| formula | space group | system | functional | remark | result | experimental value |
|---|---|---|---|---|---|---|
| Cs3NiS3 | C2/m | - | DFT (r2SCAN) | - | enthalpy of formation -1.0 eV per atom | - |
| Li2CdZnSb2 | I-42d | - | hybrid DFT (HSE06) | - | calculated direct band gap 1.30 eV | - |
| FeP2O7 | C2 | - | r2SCAN+U | - | enthalpy of formation -2.0 eV per atom | - |
| ZrNi4Zn | F-43m | - | DFT (r2SCAN) | - | magnetic moment 0.0 μB/atom | - |
| Cs5Cd2Tl11 | Amm2 | - | DFT (r2SCAN) | - | calculated density 7.40 g cm⁻³; energy relative to competing phases -26 meV atom⁻¹; atomisation energy per atom 1.76 eV per atom; Fermi-level density of states 0.25 per eV per atom | - |
| CaSmAlO4 | I4mm | - | r2SCAN+rVV10 | 4f moments left out | magnetic moment 0.0 μB/atom | - |
| TiMnCo4Si2 | R-3m | - | DFT (r2SCAN) | - | magnetic moment 0.9 μB/atom | - |
| MnFe3Ge2 | Amm2 | - | DFT (r2SCAN) | - | calculated density 7.94 g cm⁻³; energy relative to competing phases 64 meV atom⁻¹; atomisation energy per atom 4.21 eV per atom; Fermi-level density of states 0.35 per eV per atom | - |
| Pd(OH)2 | P-3m1 | - | r2SCAN+rVV10 | - | calculated density 5.31 g cm⁻³; energy relative to competing phases 212 meV atom⁻¹; atomisation energy per atom 3.64 eV per atom | - |
| K2MnO2 | Ibam | - | hybrid DFT (HSE06) | - | calculated direct band gap 2.57 eV; calculated density 3.13 g cm⁻³ | - |
| Mo2O5 | C2/c | - | a study of an altermagnet's splitting in HSE06 (with r2SCAN+U's k-mesh correction) | from a coarse k-mesh | mean AM spin splitting at the HSE06 level 0.285 eV | - |
| Hg3TaF6 | P-31m | - | r2SCAN+rVV10 | - | average volume per atom 16 Å^3/atom | - |
| VNi3P | P4/nmm | - | r2SCAN+rVV10 | the magnetic order is undecided | largest local moment 0.40 Bohr magnetons; spontaneous magnetization 0.24 T; magnitude of the spin polarisation P at the Fermi energy 11 %; ferromagnetic stabilization energy relative to the lowest competing magnetic order 1 meV per magnetic atom | - |
| EuMgTcH6 | F-43m | - | DFT (r2SCAN) | - | largest local moment 6.34 Bohr magnetons; spontaneous magnetization 0.79 T; magnitude of the spin polarisation P at the Fermi energy 100 %; ferromagnetic stabilization energy relative to the lowest competing magnetic order 26 meV per magnetic atom | - |
| CoMoO(PO4) | C2/c | - | r2SCAN+U | - | ferromagnetic stabilization energy relative to the lowest competing magnetic order -36 meV per magnetic atom | - |
| pyrite-type FeO2 | Pa-3 | - | DFT (r2SCAN) | - | average volume per atom 8 Å^3/atom | FeO2 (P1): volume = 14.21 Å³/atom (diffraction) |
| SrMnSb2 | Imm2 | - | r2SCAN+rVV10 | - | average volume per atom 28 Å^3/atom | - |
| La2MgCrO6 | P21/c | - | DFT-PBE | - | magnetic moment 0.2 μB/atom | - |
| Cr5GaSi2 | I4/mcm | - | DFT (r2SCAN) | the magnetic order is undecided | largest local moment 2.69 Bohr magnetons; spontaneous magnetization 0.14 T; magnitude of the spin polarisation P at the Fermi energy 20 %; ferromagnetic stabilization energy relative to the lowest competing magnetic order -207 meV per magnetic atom | - |
| TmMg4Tl5 | P4/m | - | DFT (r2SCAN) | - | calculated density 8.86 g cm⁻³; energy relative to competing phases 26 meV atom⁻¹; Fermi-level density of states 0.45 per eV per atom | - |
| TlSb4F13 | I-4 | - | r2SCAN+rVV10 | - | calculated density 5.44 g cm⁻³; energy relative to competing phases -11 meV atom⁻¹; atomisation energy per atom 3.87 eV per atom | - |
| Mg2VO3 | P-3m1 | - | DFT (r2SCAN) | - | enthalpy of formation -2.7 eV per atom | - |
| Be(NH2)Br | P2221 | - | r2SCAN+rVV10 | - | magnetic moment 0.0 μB/atom | - |
| RbAlSb2 | Pna21 | - | hybrid DFT (HSE06) | - | calculated direct band gap 1.76 eV | - |
| KLaAlF7 | P21 | - | r2SCANh | - | calculated electronic band gap 8.9 eV | - |
| TaWB4 | P63mc | - | DFT (r2SCAN) | - | bulk modulus B 316 GPa | - |
| Cu3Ni4O7 | R3 | - | DFT (r2SCAN) | - | calculated density 6.96 g cm⁻³; energy relative to competing phases 93 meV atom⁻¹; atomisation energy per atom 4.49 eV per atom | - |
| V2P2O7 | C2/m | - | r2SCAN+rVV10 | - | largest local moment 2.22 Bohr magnetons; spontaneous magnetization 0.00 T; ferromagnetic stabilization energy relative to the lowest competing magnetic order -36 meV per magnetic atom | - |
| Co2N | Pnnm | - | DFT (r2SCAN) | - | calculated density 7.97 g cm⁻³; energy relative to competing phases 197 meV atom⁻¹; atomisation energy per atom 4.56 eV per atom; Fermi-level density of states 0.30 per eV per atom | density = 7.66 g/cm³ (X-ray density) |
| Na2FeO3 | Cmcm | - | DFT (r2SCAN) | - | largest local moment 2.70 Bohr magnetons; spontaneous magnetization 0.00 T; ferromagnetic stabilization energy relative to the lowest competing magnetic order -48 meV per magnetic atom | - |
| Co2VO4(AsO4) | Amm2 | element: Li | r2SCAN+U | - | calculated band gap after filling with lithium 1.09 eV | - |
| CdGeO3 ilmenite | R-3 | - | AFQMC on cohesion (against r2SCAN) | - | AFQMC correction to the cohesive energy 0.02 eV per atom | - |